Simulation summary

1. LaZn$_3$As$_3$ in Pnma, #62: r²SCAN+rVV10, with faces that a learned potential relaxed and DFT didn't E$_f$ (5 nm NP, from slabs relaxed by MLIP, not DFT) -0.580 eV/atom
2. silver thioarsenate in Pmn2$_1$, #31: r²SCAN+rVV10, without spin-orbit coupling, over all directions average electron effective mass 0.23 m0
3. PdPtBi$_2$ in P-3m1, #164, (11-20) slab: DFT-r2SCAN (remark: on (11−20), with the saddle 0.04 eV below the gas) H$_2$S dissociation barrier starting from the gas-phase molecule at the r2SCAN level 0.00 eV
4. LaSnO in Cmcm, #63, (150) slab: DFT-r2SCAN (remark: perhaps lowered by a distortion) surface formation energy 0.64 J m-2
5. Ba4GeAs4 in P-43n, (100) surface: r²SCAN+rVV10 (remark: may be polar) surface formation energy 0.55 J m-2
6. Ho$_6$NpO$_{12}$ in R-3, #148: DFT-HSE06 (remark: 4f levels left out) calculated E$_g$ 3.82 eV
7. TaVB$_4$ in P6/mmm, #191: r²SCAN+rVV10 shear modulus μ 229 GPa, Young's modulus (Y) 541 GPa
8. beta-gallium(III) selenide in Cc, #9: DFT-r2SCAN B$_0$ 34 GPa; vs experiment: bulk modulus = 51 GPa (powder, high-pressure X-ray diffraction)
9. Sr$_2$Cu$_2$ZrS$_5$ in C2/m, #12: DFT-r2SCAN shear modulus μ 34 GPa, Young's modulus (Y) 87 GPa
10. strontium magnesium tungstate in Fm-3m, #225: DFT-HSE06 calculated min. direct gap 4.40 eV, calculated band-gap energy (incl. SOC) 4.31 eV; vs experiment: Sr2MgWO6 (I4/m): optical gap = 3.6 eV (at room temperature, from the onset of optical absorption), optical gap = 3.6 eV (onset of absorption, approximate)
11. Sr2CuSi3 in Fmmm: DFT-r2SCAN calculated density 3.96 g/cm^3, E$_{hull}$ (compound itself excluded from the hull) -78 meV/atom, E$_{coh}$ per atom 4.13 eV/atom, total DOS at the Fermi energy 0.13 per eV per atom
12. La2NiO4 in P42/ncm, neutral O vacancy, O-rich: r²SCAN+U defect formation energy 5.13 eV
13. Pt$_2$Ge$_5$ in C2/c, #15: DFT (LDA) shear modulus μ 56 GPa, Young's modulus (Y) 148 GPa
14. Sc$_3$AsTe$_2$ in C2/m, #12, (10-1) slab: DFT-r2SCAN E$_{ad}$ (intact H$_2$O, r2SCAN) -0.85 eV
15. Cd$_2$Sn$_2$Sb$_3$As in C2, #5, (111) slab: DFT-r2SCAN surface formation energy 0.43 J m-2
16. AgGaTeSe in I2$_1$2$_1$2$_1$, #24: DFT-r2SCAN volume 27.7 Å3/atom